trigonal antimony triiodide
functional: r2SCAN+rVV10
volume: 41 Å³ per atom
observed: volume = 42.20 Å³/atom (diffraction)

BiI2LiO (No. 129)
functional: an optimally tuned hybrid (PBE-based)
tuned share of exact exchange at short range: 34.6 %
spread of the Wannier function that it's tuned on: 3.21 Å²

MgPdAl (Pnma)
functional: r2SCAN, for the best-conducting or the mean polarisation
energy of the lowest plasmon for the best-conducting or the mean polarisation: 15.90 eV

BaO4SnSr (No. 107)
functional: DFT-HSE06
formation energy: -2.4 eV per atom

In3AsTe3 (Amm2)
functional: DFT-HSE06
net magnetic moment: 0.0 μB per atom

ClGaHfS4 (No. 59)
functional: DFT-HSE06
calculated band gap: 1.6 eV

Hg2PbS2Se (No. 5)
functional: HSE06+D3
volume: 25 Å³ per atom

AcNaS2 (No. 166)
functional: r2SCAN+rVV10
density: 4.84 g/cm³
energy above competing phases: 6 meV/atom
cohesive energy: 4.89 eV/atom

BeB2C2 (I4/mcm)
functional: DFT-PBE
density: 2.00 g/cm³
energy above competing phases: 371 meV/atom
cohesive energy: 6.14 eV/atom

dysprosium(III) chloride (No. 12), temperature: 300
functional: r2SCAN+rVV10
lattice thermal conductivity in r2SCAN with dispersion forces at 300 K in the best direction: 1.2 W/(m K)
mean lattice thermal conductivity with one isotope of each element at 300 K by the Boltzmann equation in r2SCAN: 0.94 W/(m K)
share of the heat-carrying phonons' scattering that is by four-phonon collisions at 300 K by the Boltzmann equation in r2SCAN: 29 %
free path beyond which half of the heat is carried at 300 K by the Boltzmann equation in r2SCAN: 10.2 nm

DyBO3 (R-3c)
functional: DFT-r2SCAN
formation energy: -3.4 eV per atom

Hf3Si2 (No. 127)
functional: PBEsol, fully quasi-harmonic
mean linear thermal expansion at 300 K in the full quasi-harmonic approximation by PBEsol: 7.5 10⁻⁶/K

Bi2HgPbTe4 (No. 156)
functional: r2SCAN+rVV10
net magnetic moment: 0.0 μB per atom

As2HfTi3 (No. 107)
functional: DFT-r2SCAN
formation energy: -1.0 eV per atom

Al5Ca3Sc4 (No. 123)
functional: DFT-r2SCAN
volume: 23 Å³ per atom

CsAu4 (Fmmm)
functional: DFT-r2SCAN
width of the clear window above the lowest plasmon: 0.00 eV
width of the hyperbolic range of photon energy: 1.27 eV
chroma C*: 4
lightness L*: 73
redness a*: 3
yellowness b*: 3